C5 Mo1 Si2 Ti2 (P3m1), P3m1 order with 25% unlike pairs / DFT-r2SCAN / density of states within about 0.4 eV of the Fermi energy: 0.304 states/eV per atom
Ge7 Si1 (P-4m2), -1.5% uniaxial strain along [001] / DFT-PBEsol / mean atomic volume: 22.4 Å³ per atom
C22H12S4 (P-1) / r2SCAN+rVV10 (remark: doubtful: the cell isn't fully relaxed) / conduction-band effective mass: 3.43 m_0
CdZnTe2 (Pna21), -1.2% uniaxial strain along [001] / DFT-HSE06 / theoretical smallest valence-to-conduction band gap at the same k-point: 1.912 eV
Co1 Cu1 Ru1 (Pmm2) / PET-OMat-S (machine-learned potential) / ΔHf: 0.22 eV per atom
Ag1 Sc2 (I4/mmm), on the lattice of Sc2Zn / DFT-r2SCAN / density of states within about 0.2 eV of the Fermi energy: 1.723 states/eV per atom / average band velocity magnitude at EF: 2.169 10⁵ m/s
Al1 Pt1 Zn2 (P63/mmc) / OFR2 / mean atomic volume: 15.3 Å³ per atom
Ta2 Zn1 (Fmmm) / DFT-r2SCAN / mean atomic volume: 16.8 Å³ per atom
Ir1 Ni1 Si4 (R-3m) / WC / density of states within about 0.2 eV of the Fermi energy: 0.223 states/eV per atom
La4CoBi2 (P21/m) / DFT-HSE06 / theoretical Eg: 0.00 eV
LuMoN3 (Ama2) / DFT-r2SCAN / conduction-band effective mass: 1.05 m_0
Ba5 Ga5 Ge1 (P-6m2) / PET-OMAD-S (machine-learned potential) / elastic stiffness constant C44: 14.38 GPa / ν (Hill average): 0.255 / longitudinal acoustic velocity (polycrystalline average): 3.079 km s⁻¹ / polycrystalline transverse sound velocity: 1.765 km s⁻¹ / Debye temperature from elastic wave velocities: 190.5 K
As2 W1 (C2/m) / DFT-r2SCAN / shortest As–neighbor distance in the first coordination shell: 2.434 Å / largest As–ligand distance in the first coordination shell: 2.966 Å
C4H3OsO4P (Cc), on the lattice of C4H3FeO4P / r2SCAN+D3(BJ) / conduction-band effective mass: 2.79 m_0
Ba2 S6 Sn1 Ti1 (P4mm), -2.4% biaxial strain in the (001) plane, other dimensions held / DFT-r2SCAN / average nearest-neighbor distance: 2.500 Å / shortest Ti–neighbor distance in the first coordination shell: 2.200 Å / largest Ti–ligand distance in the first coordination shell: 2.382 Å
K1 La1 O6 Sn2 (P4/mmm) / HSE06@PBE / theoretical Eg: 3.16 eV
Al2 Au2 S3 Te1 (C2) / SCAN / conduction-band effective mass: 0.26 m_0
Ag4 Al1 Ga3 S8 (C2) / SevenNet-l3i5 (machine-learned potential) / mean atomic volume: 22.1 Å³ per atom
Al6 Ni1 Pt1 Ti4 (Imm2), -0.5% biaxial strain in the (001) plane / DFT-r2SCAN / lattice parameter a: 3.867 Å / length of lattice vector b: 3.887 Å / lattice parameter c: 23.89 Å / crystal density: 5.615 g/cc / average nearest-neighbor distance: 2.718 Å / shortest Ti–neighbor distance in the first coordination shell: 2.690 Å
Ag1 Mg1 O2 P1 S2 (C2) / DFT-r2SCAN / theoretical smallest valence-to-conduction band gap at the same k-point: 3.515 eV
Ge1 Hf1 S2 Te2 (P-3m1) / DFT (LDA) (remark: doubtful: it includes the strain energy of another functional's geometry) / ΔHf: -0.53 eV per atom
Cd5SeTe4 (I-4m2) / TM (remark: doubtful: it includes the strain energy of another functional's geometry) / ΔHf: -0.36 eV per atom
C1 O2 (P42/mnm), at 1.5 GPa / HSE06+D3 (remark: without LO-TO splitting) / highest Γ-point phonon frequency: 2435 1/cm [measured: C1 O2 (alpha-C1 O2 (cubic), Pa-3): highest zone-centre phonon 2344 cm⁻¹ (film, 65 K, infrared transmission spectroscopy)]
AlB2-type MnB2 (P6/mmm) / DFT-PBEsol (remark: not the ground state) / mean atomic volume: 7.3 Å³ per atom [measured: volume 7.92 Å³/atom (diffraction)]
Al1 B4 N3 P2 (R3m) / TM (remark: doubtful: it includes the strain energy of another functional's geometry) / ΔHf: -0.51 eV per atom
Ag2 In3 Y2 (C2/m) / DFT-PBEsol / ΔHf: -0.40 eV per atom
fcc Ni / DFT (LDA) / density of states within about 0.2 eV of the Fermi energy: 1.653 states/eV per atom / average band velocity magnitude at EF: 2.872 10⁵ m/s / spin polarisation near the Fermi level: -78.47 % / largest local magnetic moment (spin contribution): 0.598 Bohr magnetons / magnetocrystalline anisotropy energy (MAE, easy axis positive): 0.000 meV/atom / E_MCA/V (easy axis positive): 0.000 MJ/m³ [measured: ordered moment 0.6 μB (fcc, for Ni, 0 K, neutron diffraction), magnetic anisotropy constant -0.0045 MJ/m³ (298 K)]
Co1 Sb2 W1 (P63/mmc) / DFT-PBEsol / ΔHf: 0.22 eV per atom
Mo5 Ni2 Ru3 (Cm), at 10 GPa / PET-OMat-S (machine-learned potential) / mean atomic volume: 13.7 Å³ per atom
F3 In2 P3 Sc2 (C2), -3% uniaxial strain along [010] / evGW0@r2SCAN / theoretical smallest valence-to-conduction band gap at the same k-point: 1.587 eV
Cs1 Hg1 Se3 Y1 (Cmcm), -0.75% uniaxial strain along [010] / DFT-HSE06 / theoretical Eg: 2.39 eV [measured: unstrained Cs1 Hg1 Se3 Y1 (Cmcm): band gap 2.54 eV (single crystal, (001) face, single-crystal optical absorption)]
hexagonal Ti3Sn, +1% biaxial strain in the (0001) plane / DFT-PBEsol / energy relative to the unstrained structure: 2.215 meV/atom / mean in-plane normal stress in the tension-positive convention: 2.321 GPa